BaFe2S4 (space group I422) was studied in r2SCAN, where its volume equals 25 Å³ per atom.

Cs3CuO3 (space group C2/m) was studied in r2SCAN, where its volume equals 25 Å³ per atom.

Within PBE, Y2ScB6 (space group P6/mmm) is found to have a volume of 11 Å³ per atom.

Within r2SCAN, Ca6Hg3Ir (space group Immm) is found to have a volume of 28 Å³ per atom.

Mn4O5 (space group I4/m) was studied in r2SCAN, where its volume equals 12 Å³ per atom.

Be2Sc (space group P6/mmm) was studied in r2SCAN, where its volume equals 14 Å³ per atom.

Within r2SCAN+rVV10, KCo2ScO4 (space group P-3m1) is found to have a volume of 12 Å³ per atom.

Within r2SCANh, BaOSZn (space group Cmcm) is found to have a volume of 19 Å³ per atom. Experimentally, it has a volume of 19.47 Å³/atom (240 K, diffraction).

Within r2SCAN, Ca(O2)2 (space group I4/mcm) is found to have a volume of 13 Å³ per atom.

Within r2SCAN+rVV10, Ge2Te3 (space group Fdd2) is found to have a volume of 35 Å³ per atom.

Cl3Rb (space group Pa-3) was studied in r2SCAN, where its volume equals 33 Å³ per atom.

NaPb2PdF11 (space group C2/m) was studied in r2SCAN, where its volume equals 16 Å³ per atom.